{"formula": "Li₂O₂Pd", "sg": "#71", "case": "biaxially strained by +1% in the (100) plane", "xc": "PET-OMat-S (machine-learned potential)", "volume [Å³/atom]": 10.8, "lab value": "unstrained Li2O2Pd (Immm): volume = 10.41 Å³/atom (diffraction)"}
{"formula": "Si₂Sn", "sg": "#8", "xc": "r²SCAN", "volume [Å³/atom]": 24.6}
{"formula": "TaSiAs", "sg": "P4/nmm", "xc": "GGA-PBEsol", "volume [Å³/atom]": 15.8, "lab value": "volume = 16.03 Å³/atom (diffraction)"}
{"formula": "Al₂NP", "sg": "#115", "case": "ordering with Pm symmetry, 67% of pairs unlike", "xc": "GGA-PBEsol", "volume [Å³/atom]": 14.7}
{"formula": "MnS", "sg": "P63/mmc", "case": "at 2.5 GPa", "xc": "GGA-PBEsol", "volume [Å³/atom]": 13.0, "lab value": "MnS (F-43m) at ambient pressure: volume = 21.95 Å³/atom (diffraction)"}
{"formula": "CHf₄N₃", "sg": "#65", "case": "biaxially strained by +0.5% in the (001) plane", "xc": "PET-MAD-S 1.6 (machine-learned potential)", "volume [Å³/atom]": 11.9}
{"formula": "MoRu₄", "sg": "#187", "case": "biaxially strained by -1% in the (0001) plane", "xc": "GGA-PBEsol", "volume [Å³/atom]": 13.5}
{"formula": "In₂O₆SiZn", "sg": "#187", "xc": "PBEsol+D3(BJ)", "volume [Å³/atom]": 11.4}
{"formula": "Mo₃W₅", "sg": "#3", "xc": "EAM (force field)", "volume [Å³/atom]": 15.8}
{"formula": "AlAs₃In₃N", "sg": "#156", "xc": "PBE+D3(BJ)", "volume [Å³/atom]": 23.9}
{"formula": "Ge₂O₆TiZr", "sg": "#25", "xc": "MACE-MPA-0 (machine-learned potential)", "volume [Å³/atom]": 13.8}
{"formula": "BeLa2Sb2S", "sg": "P-6m2", "xc": "GGA-PBE", "volume [Å³/atom]": 34.9}
{"formula": "zinc-blende CdS", "sg": "F-43m", "xc": "GGA-PBEsol", "volume [Å³/atom]": 24.7, "lab value": "volume = 24.81 Å³/atom (diffraction)"}
{"formula": "SrMn4AlO7", "sg": "Cmc21", "xc": "PBE+U", "volume [Å³/atom]": 13.4}
{"formula": "hcp Co", "sg": "P63/mmc", "xc": "MACE-MPA-0 (machine-learned potential)", "volume [Å³/atom]": 10.9, "lab value": "volume = 11.08 Å³/atom (diffraction)"}
{"formula": "Ta2O5", "sg": "Pbam", "case": "-1% biaxial strain in the (001) plane", "xc": "SevenNet-l3i5 (machine-learned potential)", "volume [Å³/atom]": 17.7, "lab value": "unstrained Ta2O5 (Pmmm): volume = 12.73 Å³/atom (diffraction)"}